With DFT-PBE, we obtain for WMoN2 (P3m1) (+1.5% biaxial strain in the (0001) plane) a lattice constant a of 5.824 angstrom, a lattice parameter c of 5.674 angstrom, a density of 12.27 g cm⁻³, an avg. NN distance r_NN of 2.170 angstrom, a shortest N–neighbor distance in the first coordination shell of 2.150 angstrom and a first-shell N bond distance (max.) of 2.250 angstrom.
Calculations on NbHfSr2O6 (P4/mmm, #123) (pressurized to 6 GPa) with DFT-r2SCAN yield a lattice constant a of 4.034 angstrom, a lattice parameter c of 8.083 angstrom, a density of 6.849 g cm⁻³, an avg. NN distance r_NN of 2.176 angstrom, a shortest O–neighbor distance in the first coordination shell of 1.996 angstrom and a first-shell O bond distance (max.) of 2.046 angstrom.
Calculations on C (Fd-3m) (-0.5% uniaxial strain along [110]) with Tersoff (force field) yield a strain energy E_s of 0.542 meV atom⁻¹ and an applied uniaxial stress (σ > 0 for tension) of -6.151 GPa.
Calculations on LaNaSeTe (R3m, #160) with PET-MAD-S 1.6 (machine-learned potential) yield a formation enthalpy of -1.9 eV atom⁻¹.
With WC, we obtain for FeCoSi4 (Imma) an electronic density of states near the Fermi level (within about 0.4 eV) of 0.587 states/eV per atom.
Calculations on Sc4Fe2InAl (Pmmm) (+2.4% biaxial strain in the (010) plane) with DFT-PBE yield a calculated bandgap of 0.0 eV.
With PBEsol+D3, we obtain for wurtzite-derived zinc silicon nitride (+1% (001) biaxial strain, out-of-plane dimension fixed) a m_e* of 0.32 m₀.
Calculations on B2 ZnAu (Pm-3m, #221) with PBE+D4 yield an electronic density of states near the Fermi level (within about 0.2 eV) of 0.235 states/eV per atom, an average Fermi velocity of 15.17 10⁵ m/s, a Hill-averaged shear modulus G_H of 24.52 GPa, an E_VRH of 69.42 GPa, an elastic constant C11 of 144.3 GPa and an elastic constant C12 of 133.2 GPa. As measured, it has a C11 of 147.4 GPa (single crystal, experiment) and a C12 of 133.9 GPa (single crystal, experiment).